Calculated properties

## Al2InN3 [Cm]
DFT (PBEsol) results
mean atomic volume: 12.0 Å^3/atom

## BP [Fmm2]
DFT (LDA) results
mean atomic volume: 15.9 Å^3/atom
measured: BP (F-43m): volume 11.77 Å³/atom (diffraction)

## HfPbO2S [P4/mmm], under 15 GPa pressure
optB88-vdW results
mean atomic volume: 15.8 Å^3/atom

## Mg5CdTe6 [C2]
DFT (LDA) results
mean atomic volume: 25.7 Å^3/atom

## B2 SiRu, +1.6% isotropic strain within the (001) plane
DFT (PBEsol) results
mean atomic volume: 12.6 Å^3/atom

## W7Ta [P2/m]
PET-OMat-S (machine-learned potential) results
mean atomic volume: 16.4 Å^3/atom

## orthorhombic PtSi [Pnma], +1% strain applied along the [010] axis
MACE-MPA-0 (machine-learned potential) results
mean atomic volume: 15.2 Å^3/atom
measured: unstrained PtSi (Pnma): volume 14.95 Å³/atom (diffraction)

## MnRb2Te2 [Ibam], -0.75% isotropic strain within the (001) plane
PET-OMat-S (machine-learned potential) results
mean atomic volume: 40.5 Å^3/atom
measured: unstrained MnRb2Te2 (Ibam): volume 39.08 Å³/atom (diffraction)

## Pt [Fm-3m]
LAK results
mean atomic volume: 16.1 Å^3/atom
measured: volume 15.08 Å³/atom (diffraction)

## MoZrN2 [P-6m2], +2% isotropic strain within the (0001) plane
SevenNet-l3i5 (machine-learned potential) results
mean atomic volume: 11.6 Å^3/atom

## AlGaLi2O4 [Pc], +3% isotropic strain within the (001) plane
MACE-MPA-0+D3(BJ) (machine-learned potential) results
mean atomic volume: 11.0 Å^3/atom

## NiPt3Si8 [Cmmm], under 5 GPa pressure
optB88-vdW results
mean atomic volume: 15.4 Å^3/atom